{"formula": "rhombohedral HfO₆Pb₂Ti", "sg": "No. 160", "xc": "HSE06 hybrid DFT", "calculated direct band gap [eV]": 4.237}
{"formula": "TiSi3O8", "sg": "Cmmm", "xc": "B3LYP", "calculated direct band gap [eV]": 3.898}
{"formula": "trigonal As₂Cd₂Sr", "sg": "No. 164", "case": "+2% uniaxial strain parallel to [1-100]", "xc": "DFT (PBE)", "calculated direct band gap [eV]": 0.179}
{"formula": "orthorhombic BaCsI₃", "sg": "No. 62", "xc": "PBE0@PBE", "calculated direct band gap [eV]": 5.432}
{"formula": "orthorhombic AlBN₂", "sg": "No. 38", "xc": "r2SCAN+rVV10", "calculated direct band gap [eV]": 3.133}
{"formula": "orthorhombic CsCuO", "sg": "No. 63", "xc": "DFT (PBE)", "calculated direct band gap [eV]": 1.184}
{"formula": "orthorhombic ordered Mg₀.₅Zn₀.₅O", "sg": "No. 25", "lab value": "Mg0.5Zn0.5O (alloy, P63mc): band gap = 4.5 eV (film)", "xc": "HSE06@PBE", "calculated direct band gap [eV]": 3.342}
{"formula": "Sr2ZrHfO6", "sg": "I4/m", "case": "-1.5% biaxial strain in the (110) plane", "xc": "DFT (PBE)", "calculated direct band gap [eV]": 4.025}
{"formula": "monoclinic GeN₂OSi", "sg": "No. 4", "case": "-1% uniaxial strain parallel to [010]", "xc": "DFT (PBEsol)", "calculated direct band gap [eV]": 3.775}
{"formula": "1T-PtS₂", "xc": "HSE06 hybrid DFT", "calculated direct band gap [eV]": 1.600}
{"formula": "Mg3PAs", "sg": "Pmm2", "xc": "WC", "calculated direct band gap [eV]": 1.181}
{"formula": "cubic CaO₆Sn₂Sr", "sg": "No. 225", "case": "P = 2.5 GPa", "xc": "DFT (PBE)", "calculated direct band gap [eV]": 1.600}
{"formula": "Zr4S2SeTe5", "sg": "Pm", "xc": "HSE06 hybrid DFT", "remark": "doubtful: the step to a band edge, which was taken from another method's bands, may not hold here", "calculated direct band gap [eV]": 0.538}
{"formula": "monoclinic Al₃GaN₈Sc₄", "sg": "No. 6", "case": "+1% uniaxial strain parallel to [100]", "xc": "DFT (PBEsol)", "calculated direct band gap [eV]": 0.613}
{"formula": "rhombohedral AlInO₃", "sg": "No. 161", "case": "(0001)-plane biaxial strain: +1.6%, cell clamped out of plane", "xc": "DFT (PBEsol)", "calculated direct band gap [eV]": 2.216}
{"formula": "orthorhombic Cd₂MgO₆Zn₃", "sg": "No. 21", "case": "-1% (010) biaxial strain", "xc": "DFT (PBE)", "calculated direct band gap [eV]": 0.532}
{"formula": "Sb", "case": "2D sheet", "xc": "DFT (PBEsol)", "calculated direct band gap [eV]": 1.693}
{"formula": "cubic Cl₃CsGe", "xc": "r2SCAN meta-GGA", "calculated direct band gap [eV]": 0.986}
{"formula": "tetragonal O₅TaV", "sg": "No. 107", "case": "keeping the TaNbO₅ lattice", "xc": "B3LYP", "calculated direct band gap [eV]": 1.524}
{"formula": "tetragonal InMn₂NaSe₄", "sg": "No. 121", "xc": "PBE+U", "calculated direct band gap [eV]": 1.751}
{"formula": "LuTlPI", "sg": "R3m", "case": "-1.2% biaxial strain in the (0001) plane", "xc": "DFT (PBEsol)", "calculated direct band gap [eV]": 2.289}
{"formula": "monoclinic Al₂LaO₆Sc", "sg": "No. 14", "case": "keeping the LuScAl₂O₆ lattice", "xc": "PBEsol0", "calculated direct band gap [eV]": 5.951}
{"formula": "orthorhombic Ca₂O₉SrTi₃", "sg": "No. 38", "case": "-3% uniaxial strain parallel to [100]", "xc": "DFT (PBE)", "calculated direct band gap [eV]": 2.672}
{"formula": "GaB3N2P2", "sg": "P-6m2", "xc": "r2SCAN+rVV10", "calculated direct band gap [eV]": 0.234}
{"formula": "cubic O₂Ti", "sg": "No. 225", "case": "keeping the HfO₂ lattice", "lab value": "unstrained O2Ti (anatase, I41/amd): smallest direct gap = 3.5 eV", "xc": "DFT (PBE)", "calculated direct band gap [eV]": 1.466}
{"formula": "trigonal CdS₂Se₂Zn₃", "sg": "No. 156", "xc": "PBE+D3", "calculated direct band gap [eV]": 0.807}
{"formula": "wurtzite ZnSe", "sg": "P63mc", "lab value": "band gap = 2.8 eV (wurtzite, 0 K, direct)", "xc": "HSE06@PBE", "calculated direct band gap [eV]": 2.153}
{"formula": "Te-I", "case": "(0001)-plane biaxial strain: +2.4%, cell clamped out of plane", "lab value": "unstrained Te (P3221): band gap = 0.33 eV", "xc": "HSE06+SOC", "remark": "doubtful: the step to a band edge, which was taken from another method's bands, may not hold here", "calculated direct band gap [eV]": 0.282}
{"formula": "monoclinic GaLiO₄Si", "sg": "No. 12", "case": "P = 12 GPa", "xc": "PBE0@PBE", "calculated direct band gap [eV]": 6.906}
{"formula": "rhombohedral AlAsInP", "sg": "No. 160", "xc": "HSEsol", "calculated direct band gap [eV]": 1.742}
{"formula": "sphalerite TeZn", "lab value": "band gap = 2.3 eV (bulk)", "xc": "DFT (PBEsol)", "calculated direct band gap [eV]": 1.267}
{"formula": "stannite-type Cu₂GeSe₄Zn", "case": "P = 4 GPa", "lab value": "Cu2GeSe4Zn (I-4) at ambient pressure: band gap = 1.38 eV (powder, diffuse reflectance)", "xc": "PBE0", "calculated direct band gap [eV]": 1.677}